DFT results

[r2SCAN] MnInO3 (indium manganite) (No. 194): calculated smallest direct gap = 0.91 eV
[r2SCAN] V3CAs (No. 63): calculated density = 6.65 g/cm3, energy above the convex hull of competing phases = 23 meV atom⁻¹, cohesive energy per atom = 5.50 eV/atom, D(E_F) = 0.66 per eV per atom
[r2SCAN+rVV10] CsK(OH)2 (No. 140): K_0 = 25 GPa
[r2SCAN] (21-30)-oriented Mn2Co3Si surface (No. 194): WF = 4.0 eV
[evGW0] Ga2TiO5 (Cmcm): calculated VBM–CBM gap = 5.7 eV
[r2SCAN+rVV10] InAlSb2 (P-4m2), (112) surface: surface energy = 0.6 J m⁻²
[r2SCAN] zinc-blende indium nitride: K_0 = 139 GPa; vs observed: InN (wurtzite, P63mc): bulk modulus = 125.5 GPa (X-ray diffraction)
[r2SCAN] (110)-oriented cubic zirconia surface (No. 225) (remark: perhaps lowered by a distortion): surface energy = 1.3 J m⁻²; vs observed: ZrO2 (monoclinic, P21/c): mean surface energy = 3.4 J/m² (surface enthalpy, anhydrous surface, averaged over facets, calorimetry on nanoparticles)
[r2SCAN] (201)-oriented Ho4BS3 surface (No. 65): WF = 2.9 eV
[r2SCAN] Fe6Ga2B (No. 164): V/N = 12 Å3/atom
[r2SCANh] Ca3Co2O7 (No. 36): ΔE_f = -2.2 eV/atom
[r2SCAN] MgMnGe (No. 129): site magnetic moment (max.) = 3.58 μ_B, volume magnetization μ_0M = 0.00 T, Fermi-level spin polarization magnitude = 0.00 %, FM stabilisation energy against the most favourable competing order = -150 meV per magnetic atom; vs observed: ordered moment = 3.3 μB (powder, for Mn, 2 K, neutron diffraction)